With r2SCAN, we obtain for MgV₂O₆ [#12] (at p = 4 GPa) a mean atomic volume of 10.6 Å^3/atom. As measured, MgV2O6 (C2/m) at ambient pressure has a volume of 11.28 Å³/atom (diffraction).
With r2SCAN, we obtain for Al₃PAsSb [#8] a mean atomic volume of 24.0 Å^3/atom.